Calculated properties

YRhP [P63/mmc]; PBEsol, quasi-harmonic to first order; αL (directional mean, 300 K, PBEsol): 8.0 ppm/K; PBEsol mean coefficient of linear thermal expansion (CLTE) between 300 and 1000 K: 8.4 ppm/K; PBEsol Grüneisen parameter γ at 300 K: 1.39; PBEsol temperature derivative of pressure at constant volume at 300 K: 3.00 MPa/K
Lu2CSb [P6_3/mmc]; PBEsol, quasi-harmonic to first order; αL (directional mean, 300 K, PBEsol): 9.9 ppm/K; PBEsol mean coefficient of linear thermal expansion (CLTE) between 300 and 1000 K: 10.6 ppm/K; PBEsol Grüneisen parameter γ at 300 K: 1.50; PBEsol temperature derivative of pressure at constant volume at 300 K: 2.88 MPa/K
DyMg5CuAg3 [R3m]; PBEsol, quasi-harmonic to first order; αL (directional mean, 300 K, PBEsol): 21.9 ppm/K; PBEsol Grüneisen parameter γ at 300 K: 1.90; PBEsol temperature derivative of pressure at constant volume at 300 K: 3.98 MPa/K
TbCd3 [P6_3/mmc]; PBEsol, quasi-harmonic to first order; αL (directional mean, 300 K, PBEsol): 18.0 ppm/K; PBEsol Grüneisen parameter γ at 300 K: 1.96; PBEsol temperature derivative of pressure at constant volume at 300 K: 3.60 MPa/K
Ti2CN [R-3m]; PBEsol, quasi-harmonic to first order; αL (directional mean, 300 K, PBEsol): 6.4 ppm/K; PBEsol mean coefficient of linear thermal expansion (CLTE) between 300 and 1000 K: 8.1 ppm/K; PBEsol Grüneisen parameter γ at 300 K: 1.74; vs observed: TiC0.5N0.5 (alloy, Fm-3m): linear thermal expansion coefficient = 8.8 10⁻⁶/K (298 to 1273 K, high-temperature powder XRD)
rock-salt YS [Fm-3m]; PBEsol, quasi-harmonic to first order; αL (directional mean, 300 K, PBEsol): 11.1 ppm/K; PBEsol mean coefficient of linear thermal expansion (CLTE) between 300 and 1000 K: 11.9 ppm/K; PBEsol Grüneisen parameter γ at 300 K: 1.79
LaCo6Ni6B6 [R-3m]; PBEsol, quasi-harmonic to first order; αL (directional mean, 300 K, PBEsol): 7.5 ppm/K; PBEsol mean coefficient of linear thermal expansion (CLTE) between 300 and 1000 K: 8.9 ppm/K; PBEsol Grüneisen parameter γ at 300 K: 1.45; PBEsol temperature derivative of pressure at constant volume at 300 K: 5.07 MPa/K
Ti2NbAl [Fm-3m]; PBEsol, quasi-harmonic to first order; αL (directional mean, 300 K, PBEsol): 8.1 ppm/K; PBEsol mean coefficient of linear thermal expansion (CLTE) between 300 and 1000 K: 8.8 ppm/K; PBEsol Grüneisen parameter γ at 300 K: 1.39
NaLaO2 [Fd-3m]; PBEsol, quasi-harmonic to first order; αL (directional mean, 300 K, PBEsol): 21.2 ppm/K; PBEsol Grüneisen parameter γ at 300 K: 1.94; PBEsol temperature derivative of pressure at constant volume at 300 K: 4.38 MPa/K
CeCo6Ni6B6 [R-3m]; PBEsol, quasi-harmonic to first order; αL (directional mean, 300 K, PBEsol): 7.7 ppm/K; PBEsol mean coefficient of linear thermal expansion (CLTE) between 300 and 1000 K: 9.2 ppm/K; PBEsol Grüneisen parameter γ at 300 K: 1.52; PBEsol temperature derivative of pressure at constant volume at 300 K: 5.38 MPa/K
GdFe3B2 [P6/mmm]; PBEsol, quasi-harmonic to first order; αL (directional mean, 300 K, PBEsol): 7.1 ppm/K; PBEsol mean coefficient of linear thermal expansion (CLTE) between 300 and 1000 K: 8.4 ppm/K; PBEsol Grüneisen parameter γ at 300 K: 1.24; PBEsol temperature derivative of pressure at constant volume at 300 K: 4.00 MPa/K
Zr5Tl3Sn [P6_3/mcm]; PBEsol, quasi-harmonic to first order; αL (directional mean, 300 K, PBEsol): 11.5 ppm/K; PBEsol mean coefficient of linear thermal expansion (CLTE) between 300 and 1000 K: 11.9 ppm/K; PBEsol Grüneisen parameter γ at 300 K: 1.90; PBEsol temperature derivative of pressure at constant volume at 300 K: 3.55 MPa/K
antiperovskite Ni3InN; PBEsol, quasi-harmonic to first order; αL (directional mean, 300 K, PBEsol): 11.6 ppm/K; PBEsol mean coefficient of linear thermal expansion (CLTE) between 300 and 1000 K: 12.8 ppm/K; PBEsol Grüneisen parameter γ at 300 K: 2.16
AcB2C2 [I4/mcm]; PBEsol, quasi-harmonic to first order; αL (directional mean, 300 K, PBEsol): 4.7 ppm/K; PBEsol mean coefficient of linear thermal expansion (CLTE) between 300 and 1000 K: 6.1 ppm/K; PBEsol Grüneisen parameter γ at 300 K: 1.06; PBEsol temperature derivative of pressure at constant volume at 300 K: 2.11 MPa/K
HoPd2Ge2 [I4/mmm]; PBEsol, quasi-harmonic to first order; αL (directional mean, 300 K, PBEsol): 12.8 ppm/K; PBEsol mean coefficient of linear thermal expansion (CLTE) between 300 and 1000 K: 13.1 ppm/K; PBEsol Grüneisen parameter γ at 300 K: 2.07; PBEsol temperature derivative of pressure at constant volume at 300 K: 4.69 MPa/K
LiPdH [P4/mmm]; PBEsol, quasi-harmonic to first order; αL (directional mean, 300 K, PBEsol): 21.4 ppm/K; PBEsol Grüneisen parameter γ at 300 K: 1.53; PBEsol temperature derivative of pressure at constant volume at 300 K: 4.60 MPa/K
LaIrSi3 [I4mm]; PBEsol, quasi-harmonic to first order; αL (directional mean, 300 K, PBEsol): 8.1 ppm/K; PBEsol mean coefficient of linear thermal expansion (CLTE) between 300 and 1000 K: 8.8 ppm/K; PBEsol Grüneisen parameter γ at 300 K: 1.51
Ba7Sr [Cmmm]; PBEsol, quasi-harmonic to first order; αL (directional mean, 300 K, PBEsol): 19.4 ppm/K; PBEsol Grüneisen parameter γ at 300 K: 0.74; PBEsol temperature derivative of pressure at constant volume at 300 K: 0.55 MPa/K
Zr3AlN [Cmcm]; PBEsol, quasi-harmonic to first order; αL (directional mean, 300 K, PBEsol): 6.6 ppm/K; PBEsol mean coefficient of linear thermal expansion (CLTE) between 300 and 1000 K: 7.3 ppm/K; PBEsol Grüneisen parameter γ at 300 K: 1.30; PBEsol temperature derivative of pressure at constant volume at 300 K: 2.79 MPa/K
PrB2C2 [I4/mcm]; PBEsol, quasi-harmonic to first order; αL (directional mean, 300 K, PBEsol): 5.6 ppm/K; PBEsol mean coefficient of linear thermal expansion (CLTE) between 300 and 1000 K: 7.0 ppm/K; PBEsol Grüneisen parameter γ at 300 K: 1.20
Li4Ni3Zn3 [R3m]; PBEsol, quasi-harmonic to first order; αL (directional mean, 300 K, PBEsol): 20.2 ppm/K; PBEsol Grüneisen parameter γ at 300 K: 1.55
Ti2BN [Cmcm]; PBEsol, quasi-harmonic to first order; αL (directional mean, 300 K, PBEsol): 5.8 ppm/K; PBEsol mean coefficient of linear thermal expansion (CLTE) between 300 and 1000 K: 7.4 ppm/K; PBEsol Grüneisen parameter γ at 300 K: 1.40
La7Ge2As5 [Cmmm]; PBEsol, quasi-harmonic to first order; αL (directional mean, 300 K, PBEsol): 9.8 ppm/K; PBEsol mean coefficient of linear thermal expansion (CLTE) between 300 and 1000 K: 10.1 ppm/K; PBEsol Grüneisen parameter γ at 300 K: 1.37; PBEsol temperature derivative of pressure at constant volume at 300 K: 1.98 MPa/K
BaSi2 [R-3m]; PBEsol, quasi-harmonic to first order; αL (directional mean, 300 K, PBEsol): 6.3 ppm/K; PBEsol mean coefficient of linear thermal expansion (CLTE) between 300 and 1000 K: 6.7 ppm/K; PBEsol Grüneisen parameter γ at 300 K: 0.66; PBEsol temperature derivative of pressure at constant volume at 300 K: 0.95 MPa/K; vs observed: BaSi2 (Pnma): linear thermal expansion coefficient = 8.2 10⁻⁶/K (293 to 923 K)
DyPd2In [Fm-3m]; PBEsol, quasi-harmonic to first order; αL (directional mean, 300 K, PBEsol): 15.6 ppm/K; PBEsol mean coefficient of linear thermal expansion (CLTE) between 300 and 1000 K: 15.9 ppm/K; PBEsol Grüneisen parameter γ at 300 K: 2.53; PBEsol temperature derivative of pressure at constant volume at 300 K: 5.58 MPa/K
Zr3Nb2Si3B [P6_3/mcm]; PBEsol, quasi-harmonic to first order; αL (directional mean, 300 K, PBEsol): 6.2 ppm/K; PBEsol mean coefficient of linear thermal expansion (CLTE) between 300 and 1000 K: 6.9 ppm/K; PBEsol Grüneisen parameter γ at 300 K: 1.44; PBEsol temperature derivative of pressure at constant volume at 300 K: 3.25 MPa/K
Rh3Te4 [C2/m]; PBEsol, quasi-harmonic to first order; αL (directional mean, 300 K, PBEsol): 8.8 ppm/K; PBEsol mean coefficient of linear thermal expansion (CLTE) between 300 and 1000 K: 9.2 ppm/K; PBEsol Grüneisen parameter γ at 300 K: 1.41
Hf4Zr4N [P3m1]; PBEsol, quasi-harmonic to first order; αL (directional mean, 300 K, PBEsol): 6.3 ppm/K; PBEsol mean coefficient of linear thermal expansion (CLTE) between 300 and 1000 K: 6.8 ppm/K; PBEsol Grüneisen parameter γ at 300 K: 1.14
Zr5HgBi3 [P6_3/mcm]; PBEsol, quasi-harmonic to first order; αL (directional mean, 300 K, PBEsol): 10.3 ppm/K; PBEsol mean coefficient of linear thermal expansion (CLTE) between 300 and 1000 K: 10.7 ppm/K; PBEsol Grüneisen parameter γ at 300 K: 1.87; PBEsol temperature derivative of pressure at constant volume at 300 K: 3.40 MPa/K
Gd2Ni3B6 [Cmmm]; PBEsol, quasi-harmonic to first order; αL (directional mean, 300 K, PBEsol): 7.9 ppm/K; PBEsol mean coefficient of linear thermal expansion (CLTE) between 300 and 1000 K: 9.6 ppm/K; PBEsol Grüneisen parameter γ at 300 K: 1.53; PBEsol temperature derivative of pressure at constant volume at 300 K: 4.55 MPa/K
La3Y [Pm-3m]; PBEsol, quasi-harmonic to first order; αL (directional mean, 300 K, PBEsol): 7.2 ppm/K; PBEsol mean coefficient of linear thermal expansion (CLTE) between 300 and 1000 K: 7.9 ppm/K; PBEsol Grüneisen parameter γ at 300 K: 0.52; PBEsol temperature derivative of pressure at constant volume at 300 K: 0.66 MPa/K
Zr5BeSn3 [P63/mcm]; PBEsol, quasi-harmonic to first order; αL (directional mean, 300 K, PBEsol): 8.5 ppm/K; PBEsol mean coefficient of linear thermal expansion (CLTE) between 300 and 1000 K: 9.0 ppm/K; PBEsol Grüneisen parameter γ at 300 K: 1.55; PBEsol temperature derivative of pressure at constant volume at 300 K: 3.00 MPa/K